Computed values

DFT (PBEsol) gives orthorhombic NbTiMoN3 (space group Amm2) a volume of 10 Å³/atom.
DFT (PBE) predicts that orthorhombic NbZr3O8 (space group Pmm2) has a volume of 11 Å³/atom.
PBE+U gives orthorhombic Na2CrV2O8 (space group Pba2) a volume of 16 Å³/atom.
SevenNet-0 (machine-learned potential) gives trigonal CdZnS2 (space group P3m1) (P3m1 ordering, 50% unlike pairs) a volume of 23 Å³/atom.
DFT (PBEsol) gives rhombohedral ZnSnS2 (space group R-3m) a volume of 20 Å³/atom.
PET-OMat-S+D3(BJ) (machine-learned potential) gives rhombohedral HfSSe (space group R3m) (under uniaxial strain of -2.4% in the [1-100] direction) a volume of 22 Å³/atom.
PET-OMat-S (machine-learned potential) gives monoclinic Ti2TaCo3 (space group Cm) (under uniaxial strain of -0.8% in the [001] direction) a volume of 14 Å³/atom.
In the lab, KAlO2 (Pbca) shows a volume of 14.35 Å³/atom (300 K, diffraction). PW91 predicts that cubic KAlO2 has a volume of 17 Å³/atom.